HSE06 run on LiTiRhPb (F-43m, No. 216) finished: calculated E_g = 1.5 eV
HSE06 run on Zr2PdAu (Fm-3m, No. 225) finished: calculated E_g = 0.0 eV
HSE06 run on InGaAl2B2Sb6 (Cm, No. 8) finished: calculated E_g = 0.0 eV
HSE06+D3 run on ZrAs2O6F2 (P-3m1, No. 164), at 6 GPa finished: calculated E_g = 5.7 eV
r2SCAN+rVV10 run on NbW2 (Fd-3m, No. 227) finished: calculated E_g = 0.0 eV
MGGAC run on BeCdSn2As4 (I-42m, No. 121) finished: calculated E_g = 1.0 eV
HSE06 run on ZrHfAg (P4/nmm) finished: calculated E_g = 0.0 eV
OFR2 run on Mg2TeSe (P-4m2) finished: calculated E_g = 2.3 eV
AK13 run on Sr2Sn (Fm-3m) finished: calculated E_g = 1.6 eV
LDA run on chalcopyrite magnesium silicon arsenide, +1.5% biaxial strain in the (001) plane finished: calculated E_g = 0.9 eV [observed: unstrained MgSiAs2 (I-42d): optical gap 1.83 eV (at an unstated temperature)]
PBEsol+D3 run on Rb4MgP2 (R-3m) finished: calculated E_g = 0.4 eV
DD-r2SCANH run on cubic gallium mononitride, +2.4% shear strain between [110] and [001] finished: calculated E_g = 3.2 eV [observed: unstrained GaN (cubic, F-43m): band gap 3.23 eV (300 K)]
LDA run on Al5P4As (R3m) finished: calculated E_g = 1.2 eV
HISS run on ZrPd3Si2 (P6/mmm, No. 191) finished: calculated E_g = 0.0 eV
PBEsol run on BaGaH5 (P21, No. 4) finished: calculated E_g = 2.9 eV
AM05 run on ilmenite zinc tin trioxide finished: calculated E_g = 1.6 eV [observed: band gap 3.7 eV (powder, optical absorption)]
HSE06 run on MgCu (Cmcm, No. 63) finished: calculated E_g = 0.0 eV
optB88-vdW run on Ba3In2O6 (I4/mmm, No. 139), +2% uniaxial strain along [110], other dimensions held finished: calculated E_g = 0.8 eV [observed: unstrained Ba3In2O6 (tetragonal, I4/mmm): band gap 2.8 eV (powder)]
DD-RSH-CAM run on Mg6SO3Se2 (P1, No. 1), +1% biaxial strain in the (100) plane finished: calculated E_g = 3.5 eV
r2SCAN+SOC run on WZrGe2 (P-6m2) finished: calculated E_g = 0.0 eV
ωB97X run on Ba2CaGeTe4 (P2/m, No. 10) finished: calculated E_g = 6.5 eV
TASK run on Mg2PbS3 (P-3m1, No. 164) finished: calculated E_g = 2.2 eV
evGW@r2SCAN run on C2BiO3 (C2/m), -1.6% biaxial strain in the (100) plane finished: calculated E_g = 4.6 eV
HSE06 run on La4O (Pm-3m, No. 221), -1.6% biaxial strain in the (110) plane finished: calculated E_g = 0.0 eV